Experiment gives W0.75Mo0.25S2 (alloy, P63/mmc) a band gap of 2.27 eV (1 layer, 300 K, scanning tunnelling spectroscopy). At the HSE level, ordered W0.75Mo0.25S2 (Pmm2) shows a computed band gap of 1.4 eV. At the GGA-PBEsol level, BeZnSeTe (R3m) (remark: without LO-TO splitting) shows a top optical phonon of 467 cm-1. According to DFT-LDA, PtCu (P3m1) has a density of states within about 0.2 eV of the Fermi level of 0.531 states/eV per atom. At the GGA-PBEsol level, TiNbN2 (C2/m) (-0.75% uniaxial strain along [010]) shows a longest distance from N to its first shell of neighbours of 2.187 Å and a mean transverse strain of 0.214 %.